First-principles data

With GGA-PBE, we obtain for iron mononitride (#225) (remark: not the ground state; doubtful) a net magnetization of 1.06 Bohr magnetons per atom.

Calculations on a two-dimensional (2D) nanosheet of antimony selenide (in the Sb2S3 lattice) with PBE0@PBE yield a calculated electronic band gap of 1.96 eV.

With SCAN, we obtain for CuAu-ordered InGaSb2 (P-4m2) (-2% uniaxial strain along [110]) a V/N of 31.4 Å³/atom.

With r²SCAN+rVV10, we obtain for BiLiO6Te (#74) an effective mass of electrons of 0.37 m₀.

With r²SCAN+rVV10, we obtain for F8GePb2Sn (#99) (remark: doubtful) an effective mass of electrons of 1.12 m₀.

Calculations on HfZr3Se8 (C2/m) with r²SCAN yield a volumetric mass density of 5.751 g/cm^3, a nearest-neighbor distance averaged over all atoms of 2.678 Å, a cell length a of 16.27 Å, a b lattice parameter of 3.859 Å, a c-axis length of 12.15 Å and a β (conventional cell) of 124.9 deg.

Calculations on dhcp Co (P63/mmc) with SevenNet-0 (machine-learned potential) yield a V/N of 10.9 Å³/atom. Experimentally, Co (Fm-3m) has a volume of 11.17 Å³/atom (diffraction).

With GGA-PBE, we obtain for Ag2Al2Cu (#71) ((001) in-plane biaxial strain of -0.5%) a cell length a of 2.966 Å, a b lattice parameter of 3.905 Å, a c-axis length of 13.64 Å, a volumetric mass density of 7.007 g/cm^3, a nearest-neighbor distance averaged over all atoms of 2.678 Å and a min. Al–1NN distance of 2.635 Å.